Calculated properties

Crystal  Space group  measured  Method  E_form [eV atom⁻¹]
alpha-MnS  Fm-3m  formation enthalpy -214 kJ/mol (298 K, thermochemical tables)  DFT-LDA  -0.30